Compound; Space group; System; Theory; Remark; Result; measured
monoclinic Al4 As3 Sb1; Cm, monoclinic; (010) biaxial strain, ε = +1.5%; DFT (LDA); doubtful; electron effective mass 0.34 mₑ; -
tetragonal Ga2 In1 N4 Sc1; P-42m, tetragonal; -; SevenNet-0 (machine-learned potential); -; volume per atom 13.5 A^3/atom; -
CaZn2Sb2; P-3m1; -; DFT-PBE; -; heat of formation -0.45 eV/atom; -
orthorhombic CuF2 (copper difluoride); Pbca, orthorhombic; -; HSEsol; not the ground state; maximum local spin moment 0.830 μ_B; CuF2 (P21/c): ordered moment 0.75 μB (for Cu, at 1.9 K, by neutron diffraction, on a powder)
tetragonal Al2 Bi1 La1 O6; I-42m, tetragonal; [001] axis strained by -1.5%, remaining dimensions unchanged; DFT-PBEsol; doubtful; directional harmonic mean hole mass ⟨1/m_h*⟩⁻¹ 1.266 mₑ; -
tetragonal Mg1 O4 Sn2 Zn1; P4mm, tetragonal; -; DFT-r2SCAN; doubtful: it includes the strain energy of another functional's geometry; heat of formation -1.61 eV/atom; -
tetragonal NaC (disodium acetylide); I41/acd, tetragonal; (001) biaxial strain, ε = +0.75%; PET-OMAD-S (machine-learned potential); -; volume per atom 17.9 A^3/atom; unstrained NaC (I41/acd): volume 18.12 Å³/atom (diffraction)
orthorhombic O8 Si3 Sn1; Immm, orthorhombic; (010) biaxial strain, ε = -1.5%; PBE+D3; -; theoretical electronic band gap 3.81 eV; -
trigonal Ga4 S1 Se2 Te1; P3m1, trigonal; -; RPBE+D3; -; volume per atom 26.1 A^3/atom; -
rhombohedral NaYF4 (sodium yttrium tetrafluoride); R-3m, rhombohedral; [0001] axis strained by +1.5%, remaining dimensions unchanged; GW (G0W0 from PBE); -; theoretical electronic band gap 10.14 eV; -
Ti5B2Si; I4/mcm; -; DFT-r2SCAN; -; "ρ_calc 4.476 g/cm^3; ⟨d_NN⟩ 2.282 Å; lattice parameter a 6.083 Å; c 11.59 Å; average first-shell bond length around the Ti site 2.539 Å"; -
trigonal Al3 N1 P2; P3m1, trigonal; -; DFT-PBE; -; heat of formation -0.59 eV/atom; -
rutile vanadium(IV) oxide; P42/mnm, tetragonal; (110) biaxial strain, ε = +1.5%; DFT-PBEsol; -; volume per atom 9.9 A^3/atom; unstrained VO2 (P42/mnm): volume 9.77 Å³/atom (diffraction)
hexagonal Re (rhenium); P63/mmc, hexagonal; uniaxially strained by +1% along [0001]; DFT-PBE; -; "density of states N(E) averaged over approximately E_F ± 0.2 eV 0.720 states/eV per atom; Fermi-surface average of v_F 5.390 10⁵ m/s; strain-induced change in total energy 2.502 meV per atom; uniaxial stress (tension positive) 5.452 GPa"; -
B2 AuCd; Pm-3m, cubic; (110) biaxial strain, ε = +1%; DFT-r2SCAN; -; "ρ_calc 13.43 g/cm^3; ⟨d_NN⟩ 2.900 Å; shortest Au–neighbor distance in the first coordination shell 2.900 Å; maximum distance from Au to its first-shell neighbors 2.937 Å; out-of-plane strain ε_⊥ for the (110) orientation -0.910 %"; unstrained AuCd (trigonal, P31m): density 14.02 g/cm³ (298 K, X-ray density, X-ray diffraction)
3C-SiC; F-43m; +1% biaxial strain in the (111) plane, other dimensions held; DFT (LDA); -; "strain-induced change in total energy 3.809 meV per atom; average in-plane stress (tensile positive) 5.991 GPa"; -